Simulation summary

Cr3 Ge1 [Pm-3n, cubic], -3% strain applied along the [110] axis | r2SCAN | atomic volume: 11.6 Å3/atom
4H-SiC [P63mc, hexagonal], (11-20) in-plane biaxial strain of +2% | LDA | me*: 0.36 m_0 [measured: unstrained SiC (4H, P63mc): electron mass 0.36 m_e (conductivity)]
rock-salt YSe [Fm-3m, cubic] | PBEsol | DOS within ~0.2 eV of EF: 0.482 states/eV per atom | Fermi velocity averaged over the Fermi surface: 8.736 10⁵ m/s
Nb1 O4 V1 [I-4m2, tetragonal], AFM stacking of FM (101) layers | PBEsol | crystal density: 4.888 g/cc | mean nearest-neighbour distance: 1.965 angstrom
Si [Ia-3] | PBEsol | softest optical mode frequency at q = 0 (negative if unstable): 148.3 1/cm
tetradymite-type Sb2SeTe2 [R-3m, rhombohedral], (0001) in-plane biaxial strain of +1.5% | PBE+D3(BJ) | atomic volume: 30.1 Å3/atom [measured: unstrained Sb2SeTe2 (R-3m): volume 30.32 Å³/atom (302 K, diffraction)]
WMoO5 [Amm2], +1.2% biaxial strain in the (001) plane | LDA | DOS within ~0.2 eV of EF: 0.318 states/eV per atom | strain energy: 6.856 meV/atom | mean in-plane stress σ∥ (positive = tensile): 6.843 GPa
Ag1 Br3 Cu2 [I-4m2, tetragonal] | PBEsol | E_form: -0.34 eV per atom